First-principles data

Compound	Space group	System	Functional	Remark	Result	experiment
CuCoTi₂	P4/mmm	(100) plane strained biaxially by +1%	PBEsol	-	calculated energy gap 0.00 eV	-
MoW₃Se₈	P-6m2	+3% uniaxial strain parallel to [11-20]	HSE06@PBE	-	calculated direct band gap 1.772 eV	-
CuAu-ordered GaAlAs₂	-	-	PBE	without LO-TO splitting	ω_max(Γ) 358 cm⁻¹	-
Li	Fm-3m	-	MS2	doubtful: the k-mesh, or the interpolation on it, may be too coarse	volume 19.9 Å³/atom	volume = 21.35 Å³/atom (diffraction)
SnSi4C5	I-4m2	+0.75% biaxial strain in the (001) plane	MACE-MPA-0 (machine-learned potential)	-	volume 11.6 Å³/atom	-
Ca3Zr3Sn2C2	P-4m2	+1% biaxial strain in the (100) plane	PBEsol	-	volume 20.9 Å³/atom	-
Ba3Sn2O7	I4/mmm	-	rigid-ion Morse (force field)	-	G_Hill 58.53 GPa; isotropic Young's modulus in the Voigt–Reuss–Hill (VRH) scheme 150.6 GPa; maximum phonon frequency at Γ (simulation cell) 809.1 cm⁻¹; VRH Poisson's ratio 0.286; longitudinal sound velocity vl (polycrystalline) 5.346 km/s; polycrystalline shear wave velocity 2.926 km/s	-
SiGe5N8	Pm	-	GLLB-SC	doubtful	directional harmonic mean hole mass ⟨1/mh*⟩⁻¹ 5.429 m_0	-